First-principles data

formula & symmetry & case & theory & remark & result & experiment \\
\hline
tetragonal MnGa₂Se₄ & I-4 & -0.5% uniaxial strain along [001] & r2SCAN & - & maximum atom-resolved spin moment 4.383 Bohr magnetons; median photon energy of the optical transitions 5.434 eV; E_strain 0.064 meV atom⁻¹; uniaxial normal stress (compression negative) -0.165 GPa & unstrained MnGa2Se4 (I-4): ordered moment = 4.8 μB (for Mn, neutron powder diffraction at 4.2 and 3 K) \\
Ruddlesden–Popper Sr₃V₂O₇ & I4/mmm & +3.6% uniaxial strain along [100] & HSE06 & doubtful: the cells may be in different spin or electronic states, so their differences needn't come from the stated change & maximum atom-resolved spin moment 0.955 Bohr magnetons & - \\
orthorhombic Sr₃Ni₂O₅ & Immm & - & SCAN+rVV10 & - & maximum atom-resolved spin moment 0.012 Bohr magnetons & - \\
monoclinic VWO₅ & Cm & - & HSE06 & - & maximum atom-resolved spin moment 1.007 Bohr magnetons & - \\
RbCr5S8 & C2/m & +1.5% biaxial strain in the (001) plane & PBEsol+SOC & - & maximum atom-resolved spin moment 2.934 Bohr magnetons; largest orbital moment magnitude on any atom 0.022 Bohr magnetons & - \\
Tl2FeSnTe4 & I-42m & - & SOGGA & - & maximum atom-resolved spin moment 3.218 Bohr magnetons & - \\
Zr2Mn6B & Fm-3m & spins up-up-down & MVS & - & maximum atom-resolved spin moment 2.873 Bohr magnetons & - \\
murdochite-type Mg₆MnO₈ & - & - & PBEsol & - & maximum atom-resolved spin moment 2.465 Bohr magnetons & - \\
trigonal MnRh₃Ga₂ & P-3m1 & spins up-down-up-down & PBEsol & - & maximum atom-resolved spin moment 3.584 Bohr magnetons; density of states within about 0.4 eV of the Fermi energy 0.393 states/eV per atom & - \\
MnS6F2 & C2/m & spins alternating (110) planes & DD-r2SCANH & - & maximum atom-resolved spin moment 4.617 Bohr magnetons & - \\
LaCuSb2O7Cl & P4/mmm & at 3 GPa & PBEsol+SOC & - & maximum atom-resolved spin moment 0.558 Bohr magnetons; largest orbital moment magnitude on any atom 0.039 Bohr magnetons & - \\
AgMnS2 & P63/mmc & on the lattice of AgNiS2 & HSE06 & - & maximum atom-resolved spin moment 2.107 Bohr magnetons & - \\